Calculated properties

When TbSbTe₃ (R3m) is calculated with r2SCAN+rVV10, the density is 6.59 g/cm³ and the energy above competing phases is 30 meV/atom. We ran HSE06 on Sr3Ga2O6 (R-3) and found that its calculated least direct gap is 4.46 eV. We ran r2SCAN, for its lowest face on Co₂₀Al₃B₆ (Fm3̄m) and found that its surface energy is 2.28 J/m² and its work function is 4.98 eV. We ran r2SCAN on a (001) slab of Mg₂PdCd₂ (I4/mmm) and found that its work function is 3.43 eV. When rocksalt NbC is calculated with r2SCAN, the volume is 11.2 Å³/atom. Experimentally, it has a volume of 11.16 Å³/atom (diffraction). When P₄O₇S (P1̄) is calculated with DD-r2SCANH, the calculated band gap is 6.87 eV. When a (130) slab of Y₃AgN (Imma) is calculated with r2SCAN, the surface energy is 1.30 J/m2. When MgGe2O5 (Cmcm) is calculated with r2SCAN, the density is 4.90 g/cm³ and the cohesive energy is 5.02 eV/atom. When TiNbTc₂ (Fm3̄m) is calculated with r2SCAN, the bulk modulus is 234 GPa. We ran r2SCAN on La₂Rh₃Bi₂ (I2₁3) and found that its density is 9.65 g/cm³, its energy above competing phases is -27 meV/atom, its cohesive energy is 4.87 eV/atom and its states at Fermi level is 0.43 per eV per atom. We ran r2SCAN on a (013) slab of TiCuSi (Pnma) and found that its surface energy is 2.07 J/m2. When the (023) surface of Zr3AuS (Cmcm) is calculated with r2SCAN+rVV10, the surface energy is 1.73 J/m2. We ran the study of a defect (r2SCAN, against HSE06's band edges) on an Al interstitial in MgB₇ (Imma) and found that its defect's formation energy in mid-gap, under the growth that favours it is 2.52 eV and its interstitial's formation energy in mid-gap, from its element is 2.42 eV. When TlInSe₂ (I4/mcm) is calculated with HSE06+D3, the net magnetic moment is 0.00 μB/atom. We ran HSE06 on Sr₃Al₂O₆ (R3̄m) and found that its formation energy is -3.01 eV/atom. In the lab, Sr3Al2O6 (Pa-3) shows a formation enthalpy of -3544.7 kJ/mol (298 K). When ordered W₀.₁₂₅Mo₀.₈₇₅ (P4/mmm) is calculated with r2SCAN, the formation energy is 0.00 eV/atom.